{"formula": "rutile SnO2", "sg": "P42/mnm, #136", "xc": "DFT (PBEsol)", "unit-cell edge length a [Å]": 4.771, "length of lattice vector c [Å]": 3.213, "density [g cm⁻³]": 6.844, "⟨dNN⟩ [Å]": 2.066, "shortest O–neighbor distance in the first coordination shell [Å]": 2.066, "longest center-to-vertex distance in the O coordination polyhedron [Å]": 2.071, "experimental value": "a = 4.737, c = 3.186 Å (rutile, diffraction), density = 6.99 g/cm³ (cassiterite, pure material)"}
{"formula": "aluminum arsenide (AlAs)", "case": "[111] axis strained uniaxially by +1.5%", "xc": "DFT (PBEsol)", "unit-cell edge length a [Å]": 5.696, "density [g cm⁻³]": 3.663, "⟨dNN⟩ [Å]": 2.463, "shortest Al–neighbor distance in the first coordination shell [Å]": 2.463, "longest center-to-vertex distance in the Al coordination polyhedron [Å]": 2.479, "mean lateral strain ε_lat [%]": -0.308, "experimental value": "unstrained AlAs (F-43m): density = 3.73 g/cm³ (300 K); unstrained AlAs (zincblende, F-43m): a = 5.66 Å (291 K)"}
{"formula": "AlBN2", "sg": "R3m, #160", "case": "[0001] axis strained uniaxially by +1%", "xc": "DFT (PBEsol)", "unit-cell edge length a [Å]": 2.842, "length of lattice vector c [Å]": 14.15, "density [g cm⁻³]": 3.310, "⟨dNN⟩ [Å]": 1.647, "shortest Al–neighbor distance in the first coordination shell [Å]": 1.808, "longest center-to-vertex distance in the Al coordination polyhedron [Å]": 1.897}
{"formula": "γ-AlTi", "xc": "DFT (PBEsol)", "unit-cell edge length a [Å]": 2.797, "length of lattice vector c [Å]": 4.031, "density [g cm⁻³]": 3.942, "⟨dNN⟩ [Å]": 2.797, "experimental value": "AlTi (tetragonal P4/mmm): a = 2.831, c = 4.067 Å (phase in multiphase Ta-doped Ti-Al alloy, XRD Rietveld refinement); AlTi (γ, tetragonal, P4/mmm): density = 3.84 g/cm³"}
{"formula": "rock-salt NaCl", "sg": "Fm-3m", "xc": "DFT (PBEsol)", "unit-cell edge length a [Å]": 5.594, "density [g cm⁻³]": 2.218, "⟨dNN⟩ [Å]": 2.797, "mean nearest-neighbour (NN) distance of chlorine for a coordination number of 6 [Å]": 2.797, "experimental value": "a = 5.64 Å (298 K), density = 2.17 g/cm³ (halite, from specific gravity)"}
{"formula": "gallium aluminum antimonide (GaAlSb2)", "sg": "P-4m2, #115", "xc": "DFT (r2SCAN)", "unit-cell edge length a [Å]": 4.360, "length of lattice vector c [Å]": 6.148, "density [g cm⁻³]": 4.834, "⟨dNN⟩ [Å]": 2.665, "shortest Ga–neighbor distance in the first coordination shell [Å]": 2.663, "longest center-to-vertex distance in the Ga coordination polyhedron [Å]": 2.663}
{"formula": "zinc-blende InN", "xc": "DFT (PBEsol)", "unit-cell edge length a [Å]": 4.989, "density [g cm⁻³]": 6.891, "⟨dNN⟩ [Å]": 2.160, "mean nearest-neighbour (NN) distance of nitrogen for a coordination number of 4 [Å]": 2.160, "experimental value": "a = 4.98 Å (3C, 298 K), density = 6.97 g/cm³ (cubic, X-ray)"}
{"formula": "B3 AlP", "case": "at 1.5 GPa", "xc": "DFT (PBEsol)", "unit-cell edge length a [Å]": 5.446, "density [g cm⁻³]": 2.383, "⟨dNN⟩ [Å]": 2.358, "shortest Al–neighbor distance in the first coordination shell [Å]": 2.358, "longest center-to-vertex distance in the Al coordination polyhedron [Å]": 2.358, "change in cell volume [%]": -1.653, "experimental value": "AlP (sphalerite, F-43m) at ambient pressure: a = 5.451 Å (298 K); AlP (zincblende, F-43m) at ambient pressure: density = 2.42 g/cm³ (298 K)"}